Compound  Space group  System  Method  Remark  Result  measured
monoclinic Pa2Mo2O11  C2/m, no. 12  -  r2SCAN  -  formation energy per atom -2.90 eV/atom  -
tetragonal TcGaSi  P4/nmm, no. 129  -  r2SCAN  -  formation energy per atom -0.50 eV/atom  -
tetragonal BaAu2F4  P4/mmm, no. 123  -  r2SCAN+rVV10  -  calculated E_gap 1.31 eV  -
orthorhombic LuAuSe2  Pnnm, no. 58  -  HSE06  -  calculated E_gap 1.72 eV  -
orthorhombic LiNb3Ir3Ga3  Imm2, no. 44  -  r2SCAN  -  theoretical density 10.72 g/cm³; E_coh per atom 5.66 eV/atom; DOS at EF 1.04 per eV per atom  -
monoclinic BaFeAlO4  Pm, no. 6  -  r2SCAN+U  -  maximum atomic magnetic moment μ_max 3.73 μ_B; saturation magnetic polarisation Js 0.00 T; energy change from FM to the most stable non-FM ordering -101 meV per magnetic atom  -
rhombohedral PaCI  R-3m, no. 166  -  HSE06  -  calculated Eg (direct) 1.32 eV  -
CuFe2CrS5  P21/m  -  r2SCAN  -  maximum atomic magnetic moment μ_max 3.33 μ_B; saturation magnetic polarisation Js 0.00 T; energy change from FM to the most stable non-FM ordering -242 meV per magnetic atom  -
hexagonal TmNi2Be3  P6/mmm, no. 191  -  PBE  -  modulus of elasticity in shear 63.1 GPa; Young's modulus E 162 GPa  -
cubic Rb2CrCl6  Fm-3m, no. 225  -  r2SCAN+U+rVV10  -  maximum atomic magnetic moment μ_max 2.05 μ_B; saturation magnetic polarisation Js 0.10 T; energy change from FM to the most stable non-FM ordering 2 meV per magnetic atom  -
orthorhombic PbAlB2O5F  Pmn2_1, no. 31  -  r2SCAN  -  net spin moment 0.00 μ_B/atom  -
cubic ScTiZn2  Fm-3m, no. 225  -  PBE  -  formation energy per atom -0.24 eV/atom  -
triclinic Fe2O3  P-1, no. 2  -  r2SCAN+U  -  maximum atomic magnetic moment μ_max 3.99 μ_B; saturation magnetic polarisation Js 0.53 T; energy change from FM to the most stable non-FM ordering -202 meV per magnetic atom  Fe2O3 (R-3c): ordered moment = 4.6 μB (for Fe); Fe2O3 (γ (maghemite)): saturation magnetisation = 0.52 T (saturation)
monoclinic AgCuSiS3  Cc, no. 9  -  DD-r2SCANH with spin-orbit coupling  -  calculated E_gap 2.84 eV  -
monoclinic RbNdZnO3  C2/m, no. 12  -  r2SCAN  4f moments left out  net spin moment 0.00 μ_B/atom  -
trigonal YAlI  P-3m1, no. 164  -  r2SCAN+rVV10  -  formation energy per atom -1.04 eV/atom  -
rhombohedral MnVF6  R-3, no. 148  -  r2SCAN+U  -  theoretical density 3.47 g/cm³  -
monoclinic LiMnGaF7  Cc, no. 9  element: Li  r2SCAN+U  -  calculated energy gap Eg of the framework with all Li atoms removed 0.00 eV  -
trigonal CaTh2I6  P-3m1, no. 164  -  r2SCAN+rVV10  -  theoretical density 6.19 g/cm³; energy relative to the most stable decomposition products 30 meV per atom; E_coh per atom 4.00 eV/atom  -
cubic NiMnTe  F-43m, no. 216  -  PBE  -  theoretical density 7.42 g/cm³; energy relative to the most stable decomposition products 91 meV per atom; E_coh per atom 3.78 eV/atom; DOS at EF 0.02 per eV per atom  -
cubic RbKPd  F-43m, no. 216  start: r²SCAN  G0W0@r2SCAN  -  smallest direct energy gap from single-shot GW with r²SCAN orbitals and eigenvalues 1.87 eV; offset of the smallest direct gap above the band gap in G0W0 starting from r2SCAN 0.29 eV  -
tetragonal Cu2HgHfTe4  P-42m, no. 111  -  r2SCAN+D3  -  atomic volume 28.9 A^3/atom  -
SrNi3  R-3m  -  r2SCAN  -  atomic volume 18.0 A^3/atom  -
trigonal LiSr2Mg2N3  P3m1, no. 156  -  r2SCAN+rVV10, harmonic  -  r2SCAN-calculated lowest optical vibrational frequency at Γ (minus sign for imaginary modes) 92 cm-1; ω_max(Γ) (r2SCAN, no LO-TO splitting) 553 cm-1; lowest cell-doubling phonon frequency (r2SCAN, negative if imaginary) 49 cm-1; most negative vibrational frequency with the r2SCAN meta-GGA (0 if all frequencies are real) 0 cm-1; maximum phonon wavenumber at the r2SCAN level 590 cm-1; avg. phonon freq. (DFT, r2SCAN) 310 cm-1  -